Computed values

Within r²SCAN, W3VMn8 in P3m1 (+2.4% biaxial strain in the (0001) plane) is found to have a lattice constant a of 4.778 Å, a lattice constant c of 7.485 Å, a density of 11.69 g/cm³, a mean distance to the nearest neighbour of 2.434 Å, a shortest distance from Mn to its first shell of neighbours of 2.279 Å and a longest distance from Mn to its first shell of neighbours of 2.778 Å. orthorhombic Sn4Ge3Si3 in #44 was studied in r²SCAN, where its lattice constant a equals 4.197 Å, its lattice constant b equals 4.218 Å, its lattice constant c equals 29.91 Å, its density equals 4.874 g/cm³, its mean distance to the nearest neighbour equals 2.547 Å and its shortest distance from Si to its first shell of neighbours equals 2.442 Å. Within HSE06+D3, monoclinic AsS in #15 is found to have a lattice constant a of 10.34 Å, a lattice constant b of 9.100 Å, a lattice constant c of 9.409 Å, a density of 3.294 g/cm³, a mean distance to the nearest neighbour of 2.223 Å and a β of the conventional cell of 103.0 °. In the lab, it shows a = 9.958, b = 9.311, c = 8.867 Å (single crystal, single-crystal X-ray diffraction, on the paper's own axes). In the lab, AsS (realgar, P21/c) shows a density of 3.56 g/cm³ (specific gravity). cubic Mn2Co21B6 in #225 (at 6 GPa) was studied in r²SCAN, where its lattice constant a equals 10.32 Å, its density equals 8.529 g/cm³, its mean distance to the nearest neighbour equals 2.092 Å, its shortest distance from Mn to its first shell of neighbours equals 2.368 Å, its longest distance from Mn to its first shell of neighbours equals 2.368 Å and its change in volume equals -2.592 %. Within r²SCAN, orthorhombic NbNiSi3 in #65 (+0.8% uniaxial strain along [001]) is found to have a lattice constant a of 3.819 Å, a lattice constant b of 20.16 Å, a lattice constant c of 3.712 Å, a density of 5.479 g/cm³, a mean distance to the nearest neighbour of 2.277 Å and a shortest distance from Nb to its first shell of neighbours of 2.722 Å. Within r²SCAN, orthorhombic MoCr2C in #63 (-0.75% uniaxial strain along [100]) is found to have a lattice constant a of 2.908 Å, a lattice constant b of 8.548 Å, a lattice constant c of 6.728 Å, a density of 8.418 g/cm³, a mean distance to the nearest neighbour of 2.125 Å and a shortest distance from Mo to its first shell of neighbours of 2.281 Å. monoclinic TiZn2Al5 in #12 (-1% biaxial strain in the (010) plane) was studied in r²SCAN, where its lattice constant a equals 16.76 Å, its lattice constant b equals 3.889 Å, its lattice constant c equals 3.856 Å, its density equals 4.168 g/cm³, its mean distance to the nearest neighbour equals 2.613 Å and its shortest distance from Al to its first shell of neighbours equals 2.537 Å. Within HSE06+D3, Sb2Se2Te in R-3m (-1% uniaxial strain along [11-20]) is found to have a lattice constant a of 4.088 Å, a lattice constant c of 29.80 Å, a density of 6.151 g/cm³, a mean distance to the nearest neighbour of 2.849 Å, a shortest distance from Te to its first shell of neighbours of 3.121 Å and a longest distance from Te to its first shell of neighbours of 3.125 Å. Experimentally, unstrained Sb2Se2Te (hexagonal, R-3m) has a = 4.12, c = 29.5 Å (single crystal, approximate, end of single-phase solid solution range).